Calculated properties

Bi₄Ti₃O₁₂ (space group I4̄3d)
functional: r2SCANh
calculated minimum direct band gap: 5.07 eV
calculated energy gap including spin-orbit interaction: 4.37 eV
D_calc: 6.21 g/cm3
decomposition energy (negative if stable): 28 meV/atom
experimental value: Bi4Ti3O12 (orthorhombic, Aea2): density = 7.85 g/cm³; Bi4Ti3O12 (phase not stated): band gap = 3.1 eV

ordered GaSb₀.₇₅As₀.₂₅ (space group Pmn2₁)
functional: HSE06 hybrid DFT
calculated minimum direct band gap: 0.85 eV
calculated energy gap including spin-orbit interaction: 0.64 eV
experimental value: GaSb0.75As0.25 (alloy, F-43m): band gap = 0.68 eV (polycrystal, 300 K, optical)

Li₂Mo₃Se₄ (space group R3̄)
functional: HSE06 hybrid DFT
calculated minimum direct band gap: 2.10 eV
calculated energy gap including spin-orbit interaction: 2.02 eV

UO₃ (space group Pm3̄m)
functional: r2SCANh
calculated minimum direct band gap: 3.03 eV
D_calc: 6.78 g/cm3
experimental value: density = 6.7 g/cm³ (δ, cubic); UO3 (P21): band gap = 2.17 eV (experimental value quoted from Idriss)

Cs₃K(SO₄)Te (space group Pmc2₁)
functional: HSE06 hybrid DFT
calculated minimum direct band gap: 3.22 eV
D_calc: 3.80 g/cm3
decomposition energy (negative if stable): 9 meV/atom

Li₃GaGeSe₅ (space group Pna2₁)
functional: HSE06 hybrid DFT
calculated minimum direct band gap: 3.02 eV
calculated energy gap including spin-orbit interaction: 2.75 eV

BaPbSe₂ (space group P2₁/c)
functional: HSEsol
calculated minimum direct band gap: 1.83 eV
D_calc: 6.28 g/cm3
decomposition energy (negative if stable): 13 meV/atom

SrZnO₂ (space group Pnma)
functional: r2SCAN meta-GGA
calculated minimum direct band gap: 2.78 eV
experimental value: SrZnO2 (Pnma): band gap = 3.95 eV (nanostructure, optical absorption edge)

CaMg(CO₃)₂ (space group P4̄n2)
functional: HSE06 hybrid DFT
calculated minimum direct band gap: 6.35 eV

CdIn2GeN4 (space group I-42m)
functional: HSE06 hybrid DFT
calculated minimum direct band gap: 1.19 eV
calculated energy gap including spin-orbit interaction: 1.19 eV
D_calc: 6.87 g/cm3
decomposition energy (negative if stable): 82 meV/atom

CdPtO₂(OH)₂ (space group C2/m)
functional: HSE06 hybrid DFT
calculated minimum direct band gap: 3.57 eV

Ba₂SrH₆ (space group P6̄2m)
functional: r2SCAN meta-GGA
calculated minimum direct band gap: 3.86 eV
calculated energy gap including spin-orbit interaction: 3.74 eV

ordered Ba₀.₅Sr₀.₅Mg₂N₂ (space group P3̄m1)
functional: HSE06 hybrid DFT
calculated minimum direct band gap: 2.17 eV
calculated energy gap including spin-orbit interaction: 1.95 eV

K2Sr2Mg5Ti2Sb6TeO30 (space group P3)
functional: HSE06 hybrid DFT
calculated minimum direct band gap: 4.72 eV

Ba₂Fe₂O₅ (space group Imma)
functional: r2SCAN+U
calculated minimum direct band gap: 2.22 eV

SrF₂ (space group Pnma)
functional: HSE06 hybrid DFT
calculated minimum direct band gap: 9.42 eV

Zn₄Ta₂O₉ (space group P3̄c1)
functional: HSE06 hybrid DFT
calculated minimum direct band gap: 4.90 eV
calculated energy gap including spin-orbit interaction: 4.80 eV
D_calc: 7.73 g/cm3
decomposition energy (negative if stable): 49 meV/atom

SrCaBN₂Cl (space group P2₁/m)
functional: HSE06 hybrid DFT
calculated minimum direct band gap: 3.89 eV

tetragonal scheelite BiVO₄ (space group I4₁/a)
functional: HSE06 hybrid DFT
calculated minimum direct band gap: 3.49 eV
D_calc: 7.09 g/cm3
decomposition energy (negative if stable): 25 meV/atom
experimental value: BiVO4 (pucherite, Pbcn): density = 6.57 g/cm³

ordered Mg₀.₂Hg₀.₄Cd₀.₄Te (space group I4̄m2)
functional: HSE06 hybrid DFT
calculated minimum direct band gap: 1.05 eV
calculated energy gap including spin-orbit interaction: 0.76 eV

RbYHf2O6 (space group P21/c)
functional: HSE06 hybrid DFT
calculated minimum direct band gap: 5.77 eV

ordered WTe₀.₅Se₁.₅ (space group P6₃/mmc)
functional: HSE06 hybrid DFT
calculated minimum direct band gap: 1.66 eV
calculated energy gap including spin-orbit interaction: 1.37 eV

K2Os2O9 (space group P21)
functional: HSE06 hybrid DFT
calculated minimum direct band gap: 2.71 eV

Sc₂Al₂Si₂C₅ (space group R3̄m)
functional: HSE06 hybrid DFT
calculated minimum direct band gap: 1.18 eV